First-principles data

V2S3 (R-3c), (11-20) surface, 11.2 Å film by r2SCAN (remark: doubtful: the cells may be in different spin or electronic states, so their differences needn't come from the stated change) → surface formation energy 0.05 J/m²
SrMgGe(001) (Pnma, #62), 8.5 Å thick layer by HISS → CBM depth below vacuum 2.08 eV
Mg2C3 (C2/m, #12), Ag replacing Mg, 1 in every 24 substituted by r2SCAN → unit-cell parameter a 4.741 Å, unit cell dimension b 4.671 Å, c-axis length 5.115 Å, ⟨dNN⟩ (dopant site, 6-fold coordination) 2.437 Å, volume change per atom 0.863 %
MnTiF6 (R-3, #148), neutral F vacancy defect, 32-site supercell, all Δμ = 0 relative to the elemental phases by r2SCAN → E_form 5.38 eV
ZnC2O4 (P21/c), Cd substituting for Zn, 1 in 4 by HSE06+D3(BJ) (remark: doubtful: it includes the strain energy of another functional's geometry) → energy of substitution 0.67 eV
VPd3 (Pm-3m) by PBEsol → elastic stiffness coefficient c12 170.0 GPa, elastic stiffness coefficient c44 127.5 GPa, largest local magnetic moment (spin contribution) 1.340 μ_B, Poisson's ratio (Hill) 0.303, speed of sound (longitudinal, polycrystalline) 5.585 km/s, S-wave velocity of the polycrystalline material 2.967 km/s [lab value: VPd3 (I4/mmm): longitudinal speed of sound = 5.137 km/s (polycrystal, ultrasonic), transverse speed of sound = 2.664 km/s (polycrystal, ultrasonic)]
TiAgCuAl (P4mm, #99), neutral Al antisite on the Ag site, 32-site supercell, all Δμ = 0 relative to the elemental phases by HSE06 (remark: doubtful: it includes the strain energy of another functional's geometry) → E_form -1.03 eV
rhombohedral BiFeO3, Cl replacing O, 1 in every 18 substituted by r2SCAN (remark: doubtful: the moment doesn't fit the electron count, so bands are partly filled on this k-mesh) → cell spin magnetic moment 0.691 μ_B, largest local magnetic moment (spin contribution) 3.947 μ_B
FeF2 (C2/m, #12) by PBEsol (remark: not the ground state) → V/N 12.3 A^3/atom [lab value: FeF2 (P42/mnm): volume = 12.17 Å³/atom (diffraction)]
SiSn (Pmm2, #25), neutral O at an interstitial site, Si-rich limit, 24-atom supercell by optB86b-vdW (remark: doubtful: it includes the strain energy of another functional's geometry) → E_form -3.47 eV
L12 FePd3 (Pm-3m, #221), Pb replacing Pd, 1 in every 24 substituted by PBEsol → energy of substitution 0.44 eV
Au3Cu(11-20) (R-3m, #166), 5.7 Å thick layer by PBEsol (remark: doubtful) → density of states within about 0.2 eV of the Fermi energy 0.301 states/eV per atom
Ni3Cu (Cmmm, #65), neutral Ni vacancy defect (next to 4 Cu and 8 Ni), 32-atom supercell by PBEsol → density of states within about 0.4 eV of the Fermi energy 1.476 states/eV per atom, spin polarization ratio near the Fermi energy -45.55 %, cell spin magnetic moment 10.94 μ_B, largest local magnetic moment (spin contribution) 0.564 μ_B
TaV3Fe4P4 (Pm) by r2SCAN → E_f -0.71 eV per atom
Ba2OsHO6 (Cm) by HSE06 (remark: not the ground state) → calculated highest occupied to lowest unoccupied eigenvalue gap 1.368 eV, largest local magnetic moment (spin contribution) 0.457 μ_B
Sc6As5Se (C2/m), (010) surface, 5.7 Å film by r2SCAN+rVV10+SOC → density of states within about 0.2 eV of the Fermi energy 0.464 states/eV per atom
FrAlPo2(100) (C2/c, #15), 11.2 Å thick layer by HLE16 → calculated minimum vertical band gap 1.817 eV
Mg2YAg (Cmcm, #63), Sc replacing Y, 1 in every 8 substituted by PET-OMat-S (machine-learned potential) → energy of substitution 0.36 eV
Ca4InSnGe4 (P4/m, #83) by SevenNet-l3i5 (machine-learned potential) → V/N 24.6 A^3/atom
In4AsSb3 (Pm, #6), neutral As vacancy defect, 32-site supercell, all Δμ = 0 relative to the elemental phases by HSE06 (remark: doubtful: it includes the strain energy of another functional's geometry) → E_form 2.90 eV
MgSnP, (100) film, about 9 Å thick (on the ordered crystal's own axes), with Ca for the outermost Mg by r2SCAN → workfunction 2.73 eV
CdGeN2, (010) film, thickness: approx. 14 Å, indexing: ordered cell by HISS → CBM depth below vacuum 4.03 eV
Mg5Se4Te(100) (I-4m2, #119), 8.6 Å thick layer by HSE12s → ionisation energy 6.12 eV
Bi4SeTe5 (C2/m), (010) surface, 6.5 Å film by HSE06 (remark: doubtful: it includes the strain energy of another functional's geometry) → surface formation energy 0.37 J/m²